NiB₂SiO₆ (No. 148) by r2SCANh => theoretical widest gap near the Fermi level 5.111 eV, theoretical gap between filled and empty levels 5.111 eV, largest spin moment on one atom 1.767 μB
Rb2Cu2TiS4 (P42/mcm), Hf substituting for Ti, 1 in 4 by DFT-LDA => theoretical widest gap near the Fermi level 1.718 eV, theoretical gap between filled and empty levels 1.718 eV [experimental value: undoped Rb2Cu2TiS4 (P42/mcm): band gap 2.19 eV (optical absorption)]
Ag₂ZnI₄ (No. 31), Fe-for-Zn substitution, 1/4 substitution by hybrid DFT (HSE06) => theoretical widest gap near the Fermi level 3.066 eV, theoretical gap between filled and empty levels 3.066 eV, net spin moment of the cell 4 μB, largest spin moment on one atom 3.632 μB
zinc-blende BP, Pt-for-B substitution, 1/27 substitution by Hartree-Fock (remark: doubtful) => theoretical widest gap near the Fermi level 1.395 eV [experimental value: undoped BP (zinc blende, F-43m): band gap 2.0 eV]
InAl₅N₄As₂ (No. 146), B-for-Al substitution (site 2 of 3), 1/10 substitution by DD-RSH-CAM => theoretical widest gap near the Fermi level 1.380 eV, theoretical gap between filled and empty levels 1.380 eV
ilmenite NiTiO3 (R-3), K substituting for Ti, 1 in 8 by r2SCAN+rVV10 (remark: not the ground state) => theoretical widest gap near the Fermi level 0.713 eV, theoretical gap between filled and empty levels 0.397 eV
ZrTi₂O₆ (No. 5), neutral missing O atom (site 1 of 3), periodic cell with 36 atoms by hybrid DFT (HSE06) => theoretical widest gap near the Fermi level 3.333 eV, theoretical gap between filled and empty levels 2.093 eV
Ca₂LaFeO₆ (No. 148), neutral missing O atom, periodic cell with 40 atoms by DD-RSH-CAM (remark: not the ground state; doubtful) => theoretical widest gap near the Fermi level 1.266 eV
R-phase BiFeO₃, Ag-for-Bi substitution, 1/6 substitution by hybrid DFT (HSE06) => theoretical widest gap near the Fermi level 1.165 eV, theoretical gap between filled and empty levels 1.165 eV, net spin moment of the cell 0.000 μB, largest spin moment on one atom 4.074 μB
CaHgO₂ (No. 194) by r2SCAN+D3(BJ) => theoretical widest gap near the Fermi level 2.846 eV, theoretical gap between filled and empty levels 2.846 eV
rhombohedral perovskite KNbO₃, Rb-for-K substitution, 1/7 substitution by DFT (PBEsol) (remark: doubtful: the cell isn't fully relaxed) => theoretical widest gap near the Fermi level 2.189 eV, theoretical gap between filled and empty levels 2.189 eV
Ba₂CdS₃ (No. 62), Se-for-S substitution (site 1 of 3), 1/24 substitution by DFT (PBEsol) => theoretical widest gap near the Fermi level 2.092 eV, theoretical gap between filled and empty levels 2.092 eV
SnCl₂ (No. 12), neutral Sn self-interstitial, periodic cell with 27 atoms by r2SCAN+rVV10 => theoretical widest gap near the Fermi level 1.527 eV, theoretical gap between filled and empty levels 1.527 eV [experimental value: undoped SnCl2 (Pnma): band gap 3.9 eV]
SrCaSi (No. 216) by DFT (PBEsol) => theoretical widest gap near the Fermi level 0.346 eV, theoretical gap between filled and empty levels 0.346 eV
Na₃VO₃S (No. 161), Nb-for-vanadium substitution, 1/4 substitution by revPBE0 => theoretical widest gap near the Fermi level 5.196 eV, theoretical gap between filled and empty levels 5.196 eV
VNbO4 (C2/c), Ni substituting for V, 1 in 4 by hybrid DFT (HSE06) (remark: doubtful) => theoretical widest gap near the Fermi level 0.958 eV